Calculations on Cd1 Se2 Te2 Zn3 [No. 6] (at 1.5 gigapascals) with HSE06@PBE yield a calculated bandgap energy of 1.47 eV. With PBEsol, we obtain for C1 Ga1 In2 W2 [No. 38] an atomic volume of 17.2 Å³/atom. Calculations on Mg2 N4 Si1 Sn1 [No. 39] with PET-OMat-S+D3(BJ) (machine-learned potential) yield a bulk modulus B of 143 GPa. With PBE, we obtain for Mg2Cd3HgTe6 [Cm] (+3% biaxial strain in the (100) plane, other dimensions held) a mean distance to the closest neighbouring atom of 2.898 Å, a minimum distance from Te to its nearest neighbors of 2.878 Å and a longest Te–X distance (X = first-shell neighbor) of 2.944 Å. With PBEsol, we obtain for Ge2 Nb1 Ti1 [No. 47] a ΔEf of -0.43 eV atom⁻¹. Calculations on Ba2LaTaO6 [C2/m] (-2% biaxial strain in the (001) plane) with PBEsol yield a strain-induced change in total energy of 7.537 meV atom⁻¹ and an average in-plane stress (tensile positive) of -3.683 GPa. Calculations on AlInO3 [P63/mmc] with LDA yield an atomic volume of 10.6 Å³/atom. Calculations on Cl12 K4 Sc1 Ta1 [No. 166] with PW91 (remark: doubtful: it includes the strain energy of another functional's geometry) yield a ΔEf of -1.88 eV atom⁻¹. Calculations on Ag3 Cu2 Ni1 Sn2 [No. 6] (ε_biax = +4.5% in the (001) plane) with PET-OMat-S (machine-learned potential) yield a strain-induced change in total energy of 20.26 meV atom⁻¹ and an average in-plane stress (tensile positive) of 4.311 GPa. Calculations on Pr1 Pt1 Sn1 [No. 189] with PBE yield a magnetic moment per atom of 0.73 μB/atom. Calculations on Hf1 S1 Se1 [No. 164] with r²SCAN+rVV10 yield a calculated bandgap energy of 1.03 eV. With PBEsol, we obtain for As1 Ba2 Br2 Cs1 [No. 187] (ε_biax = -1.5% in the (0001) plane) an atomic volume of 39.0 Å³/atom. Calculations on V2AlC MAX phase [No. 194] with BLYP yield a DOS within ~0.2 eV of EF of 0.633 states/eV per atom. When Cu2HgI4 (I-42m) is measured, the band gap is 1.96 eV (film, optical measurement). Calculations on beta-Cu2HgI4 [No. 121] (uniaxial [110] strain of +1.2%) with HSE06 yield a calculated bandgap energy of 1.71 eV. With PBEsol, we obtain for Pb3 Si3 Sn2 [No. 156] a DOS within ~0.2 eV of EF of 0.151 states/eV per atom. With BLYP, we obtain for Hf1 O9 Pb3 Ti2 [No. 65] (at 2 gigapascals) a calculated bandgap energy of 2.21 eV. Calculations on a 2D sheet of Mo3 S4 Se2 with SevenNet-0 (machine-learned potential) (remark: without LO-TO splitting) yield a highest phonon wavenumber at q = 0 (without LO–TO splitting) of 422 cm^-1. With PBEsol, we obtain for Al1 As1 Ga3 P2 Sb1 [No. 39] a ΔEf of -0.32 eV atom⁻¹. Calculations on Fe5 Ni1 [No. 65] (uniaxial [100] strain of -1%) with EAM (force field) yield a strain-induced change in total energy of 0.441 meV atom⁻¹ and a σ (uniaxial, tension positive) of -1.183 GPa. As measured, GaN (F-43m) has a highest zone-centre phonon of 552 cm⁻¹. With LDA, we obtain for zinc-blende GaN [F-43m] (remark: without LO-TO splitting) a highest phonon wavenumber at q = 0 (without LO–TO splitting) of 553 cm^-1. Calculations on SiGe [Pmma] (+3% biaxial strain in the (010) plane) with MACE-MPA-0 (machine-learned potential) yield a lowest optical-branch frequency at the BZ center (negative for an imaginary mode) of 109.0 cm^-1. With HSE06@PBE, we obtain for Be2 Cd3 Se6 Zn1 [No. 1] a calculated direct band gap of 2.266 eV. Calculations on WMo3N4 [P3m1] (P3m1 order with 12% unlike pairs) with r2SCAN yield a calculated bandgap energy of 0.00 eV. Calculations on Co1 Ni8 Ru3 [No. 47] with PBEsol yield a ΔEf of 0.15 eV atom⁻¹.